Simulation summary

Ba₂OI₂ (Ibam)
functional: LDA
theoretical energy gap: 2.98 eV

Cd2V2O7 (C2/m)
functional: PBE
theoretical energy gap: 2.46 eV

Ag2BrCl (P4/mmm)
functional: LDA
theoretical energy gap: 0.00 eV

alpha-cristobalite-like carbon dioxide(001), slab thickness = 7.1 Å
functional: WC
theoretical energy gap: 5.12 eV

Co₂Fe (P3̄m1)
functional: PBEsol
theoretical energy gap: 0.00 eV

InP (indium phosphide), (110) slab, slab thickness = 12.5 Å
functional: HSE06@PBE
theoretical energy gap: 1.75 eV
experiment: bulk InP (zincblende, F-43m): band gap = 1.41 eV (0 K)

SnGeS₂ (Pmc2₁), 2D sheet, 1L nanosheet
functional: HSE06@PBE
theoretical energy gap: 2.12 eV

Ga₃AlAs₄(010) (Cm), slab thickness = 9.9 Å
functional: HSE06@PBE
theoretical energy gap: 1.91 eV
experiment: Ga0.75Al0.25As (alloy, F-43m): band gap = 1.81 eV (film, 300 K, direct, reflectivity)

Ni₂LaGe₂(100) (I4/mmm), slab thickness = 6.2 Å
functional: LDA
theoretical energy gap: 0.00 eV
experiment: bulk Ni2LaGe2 (I4/mmm): band gap = 0 eV (a metal, no gap)

SnAuNi₂(110) (Fm3̄m), slab thickness = 8.8 Å
functional: PBE
theoretical energy gap: 0.00 eV

B20 RuGe (P213), (001) surface, 7.3 Å film
functional: HSE06
theoretical energy gap: 0.00 eV
experiment: bulk RuGe (B20 cubic, P213): band gap = 0.15 eV (ceramic, electrical resistivity)

NbTaHfC₃ (Imm2)
functional: PBEsol
theoretical energy gap: 0.00 eV

CdMgSe₂(112̄0) (P3m1), slab thickness = 6.4 Å
functional: HSE06@PBE
theoretical energy gap: 3.02 eV

MoW(100) (Cmmm), slab thickness = 9.4 Å
functional: optB86b-vdW
theoretical energy gap: 0.00 eV

Al₂In₂P₃As (Amm2)
functional: GW (G0W0 from PBEsol)
theoretical energy gap: 1.86 eV

baddeleyite-type titanium dioxide(001), slab thickness = 7.4 Å
functional: PBEsol
theoretical energy gap: 2.88 eV
experiment: bulk TiO2 (phase not stated): band gap = 3.2 eV (pure)

Hf₄S₃TeSe₄, 2D sheet
functional: HSE06
theoretical energy gap: 0.71 eV

CuYAsP(100) (P4/nmm), slab thickness = 5.7 Å
functional: r2SCAN
theoretical energy gap: 0.00 eV

GaSc₂InO₆ (R3)
functional: HSE06+D3(BJ)-ATM
theoretical energy gap: 4.92 eV

cubic palladium diselenide
functional: LAK
theoretical energy gap: 0.00 eV
experiment: PdSe2 (layered pentagonal, Pbca): band gap = 0.5 eV (optical transmission and reflection)

Sn₂ZrHfN₄Cl₄, 2D sheet
functional: BLYP
theoretical energy gap: 1.36 eV

ZrHfGeSiO₈ (I4̄)
functional: LAK
theoretical energy gap: 4.94 eV

HfZrO4 (Pmmn), (100) surface, 5.4 Å film
functional: HSE06@PBE
theoretical energy gap: 4.34 eV

zinc blende tin carbide(110), slab thickness 7.1 Å, H-passivated
functional: HSE06@PBE
theoretical energy gap: 2.91 eV

CrSb (chromium antimonide), (101̄0) slab, ~10 Å thick, outermost Sb replaced by Ge
functional: PBE
theoretical energy gap: 0.00 eV

rock salt strontium telluride(110) (Fm3̄m), slab thickness = 9.5 Å
functional: PW91
theoretical energy gap: 1.82 eV
experiment: bulk SrTe (Fm-3m): smallest direct gap = 3.6 eV (optical spectroscopy)

tetradymite-type Bi₂Se₂Te, 2D sheet, 3 layers thick
functional: r2SCAN+D4
theoretical energy gap: 1.05 eV
experiment: bulk Bi2Se2Te (alloy, R-3m): band gap = 0.25 eV (ARPES at 10-80 K)

B20 cobalt monosilicide(001) (P2₁3), slab thickness = 6.6 Å
functional: PBEsol
theoretical energy gap: 0.00 eV

spinel cadmium aluminate
functional: PBE
theoretical energy gap: 2.67 eV

2H-tin disulfide (P3̄m1), 2D sheet, 3 layers thick
functional: revTPSS
theoretical energy gap: 1.59 eV
experiment: SnS2 (P-3m1): band gap = 2.27 eV (monolayer)

RuCoAl₂ (P4/mmm)
functional: RPBE
theoretical energy gap: 0.00 eV

ZrSi₂ (zirconium disilicide) (Cmcm), (001) slab, slab thickness = 5.5 Å
functional: r2SCAN
theoretical energy gap: 0.00 eV
experiment: bulk ZrSi2 (Cmcm): band gap = 0 eV (metallic, no gap)